DFT results

Crystal, Symmetry, Theory, Cell volume per atom [A^3/atom], expt.
beryllium silicon nitride, "Pca21, #29", HSE, 8.3, BeSiN2 (Pna21): volume = 8.36 Å³/atom (diffraction)
rock salt tin selenide, -, GGA-PBEsol, 26.3, volume = 27.27 Å³/atom (diffraction)
Cu12Cd6Sn5MoTe18Se5Br, P1, r²SCAN+rVV10, 28.2, -
HfMgSe3, "P-31m, #162", r²SCAN, 23.8, -
Nb4HfIn4Ba7O24, "R3m, #160", r²SCAN, 14.2, -
BiAgK2, "Cmcm, #63", r²SCAN+rVV10, 34.7, BiAgK2 (C2221): volume = 35.01 Å³/atom (diffraction)
ScAgAl3, Cmmm, r²SCAN, 17.5, -
Rb2Si10O21, "P-1, #2", r²SCAN+rVV10, 14.6, -
Ti4Ag3NaO12, "Im-3, #204", r²SCAN, 10.8, -
Mg3WO6, Ia-3, r²SCAN, 10.7, -
germanium disulfide, "P42/nmc, #137", r²SCAN+D4, 22.4, GeS2 (I-42d): volume = 22.88 Å³/atom (diffraction)
Ta3Te2, "C2/m, #12", r²SCAN+rVV10, 24.1, -